Crystal	Space group	Case	Method	Result	measured
Rb3Ru4P5	Im-3m	-	r²SCAN+rVV10	net spin moment 0.00 μ_B/atom	-
Pr₂CoAlO₆	R3̄, No. 148	-	r²SCAN, quasi-harmonic to first order	average linear CTE at 300 K (r2SCAN) 7.6 10⁻⁶/K; mean linear CTE (300–1000 K, r2SCAN) 9.1 10⁻⁶/K; r2SCAN Grüneisen parameter γ at 300 K 1.58; r2SCAN thermal pressure coefficient at 300 K 4.57 MPa/K	-
LaRh₂Be₂	I4/mmm, No. 139	-	r²SCAN	net spin moment 0.00 μ_B/atom	-
K₂PdCl₄	P4/mmm, No. 123	-	HSEsol	ΔH_f -1.56 eV/atom	formation enthalpy = -1110 kJ/mol (298.15 K, National Bureau of Standards selected thermochemical value)
KFeCuAs2	I-4m2	-	r²SCAN	max. atomic moment 2.86 Bohr magnetons; saturation magnetisation μ_0M_s 0.00 T; magnitude of the spin polarization at the Fermi level 0.0 %; lowest energy among non-FM spin configurations, referenced to FM -217.7 meV per magnetic atom	-
tetragonal PbWO₄	-	-	GGA-PBE	net spin moment 0.00 μ_B/atom	-
LiAsN₂	Pna2₁, No. 33	-	r²SCAN	crystal density 4.21 g/cm3; decomposition energy (negative if stable) 43 meV per atom; crystal binding energy relative to isolated atoms 3.76 eV/atom	-
RhIrZn2	R-3m	-	r²SCAN	net spin moment 0.00 μ_B/atom	-
LiCaFeF₆	P1, No. 1	-	r²SCAN	crystal density 3.11 g/cm3; decomposition energy (negative if stable) 72 meV per atom; crystal binding energy relative to isolated atoms 4.73 eV/atom	-
CrO₂F₂	Fmm2, No. 42	-	HSE	computed band gap 4.32 eV	-
PdPtAu	P4/nmm, No. 129	-	r²SCAN	mean atomic volume 15.9 Å³ per atom	-
Rb₂MnO₃	Cmcm, No. 63	-	r²SCAN+U	crystal density 4.52 g/cm3	-
Ba3Sn2O7	I4/mmm	-	HSEsol	net spin moment 0.00 μ_B/atom	-
BaMn₃O₄	P2₁/m, No. 11	-	r²SCAN+U	mean atomic volume 15.1 Å³ per atom	-
BaEuO2	R-3m	-	r²SCAN	K_0 88 GPa	-
RbBa2CrTe4Br	I4/mcm	-	GGA-PBE	net spin moment 0.22 μ_B/atom	-
AcPaO₄	I4₁/amd, No. 141	spin-restricted	r²SCAN	ΔH_f -3.90 eV/atom	-
K₄Zr₃Sn₂S₁₀	C2, No. 5	-	HSE	computed min. direct gap 1.34 eV	-
β-Rb₂C₂O₄	-	-	GGA-PBEsol	mean atomic volume 15.9 Å³ per atom	volume = 16.09 Å³/atom (diffraction)
MgV₂Rh₄Pd₅	P4/mmm, No. 123	-	r²SCAN	shear modulus of elasticity 100 GPa	-
Pa₂AsSe	R3̄m, No. 166	-	r²SCAN	crystal density 10.71 g/cm3; decomposition energy (negative if stable) 13 meV per atom; crystal binding energy relative to isolated atoms 5.81 eV/atom; DOS(E_F) 1.52 per eV per atom	-
GdMg₃	Fm3̄m, No. 225	-	r²SCAN	net spin moment 0.00 μ_B/atom	-
FeCrF₆	R3̄, No. 148	-	r²SCAN+rVV10	crystal density 3.99 g/cm3; decomposition energy (negative if stable) 1 meV per atom; crystal binding energy relative to isolated atoms 4.63 eV/atom	-
Fe2OCl4	C2/m	-	r²SCAN	max. atomic moment 3.37 Bohr magnetons; saturation magnetisation μ_0M_s 0.00 T; lowest energy among non-FM spin configurations, referenced to FM -299.9 meV per magnetic atom	-